{"formula": "Ti₂Pb₃O₇", "sg": "#139", "xc": "hybrid DFT (HSE06)", "theoretical band gap [eV]": 2.6}
{"formula": "C₂H₄B₂O₂", "sg": "#15", "xc": "r2SCAN+rVV10", "density [g/cm³]": 1.19, "energy above competing phases [meV/atom]": 732, "cohesive energy [eV/atom]": 4.56}
{"formula": "Ti₈ON₃", "sg": "#65", "xc": "DFT (r2SCAN)", "density [g/cm³]": 4.98, "energy above competing phases [meV/atom]": 8, "cohesive energy [eV/atom]": 6.14, "states at Fermi level [per eV per atom]": 0.45}
{"formula": "Cs3PdBr5", "sg": "P4/mbm", "xc": "r2SCAN+rVV10", "density [g/cm³]": 4.33, "energy above competing phases [meV/atom]": 26, "cohesive energy [eV/atom]": 3.09}
{"formula": "W₂B", "sg": "#140", "xc": "DFT (r2SCAN)", "energy of formation [eV per atom]": -0.3, "experimental value": "formation enthalpy -87 kJ/mol (single crystal)"}
{"formula": "Al₅Sr₂Ba", "sg": "#194", "xc": "r2SCAN, from the Fermi surface", "mean plasma frequency [eV]": 2.86}
{"formula": "TaInO₄", "sg": "#15", "xc": "DFT (r2SCAN)", "remark": "without LO-TO splitting", "top optical phonon [cm⁻¹]": 797, "experimental value": "TaInO4 (P2/c): highest zone-centre phonon 829 cm⁻¹ (powder, Raman scattering)"}
{"formula": "(101) ZrGe₂O₆ surface", "sg": "#136", "xc": "DFT (r2SCAN)", "surface energy [J/m²]": 0.6}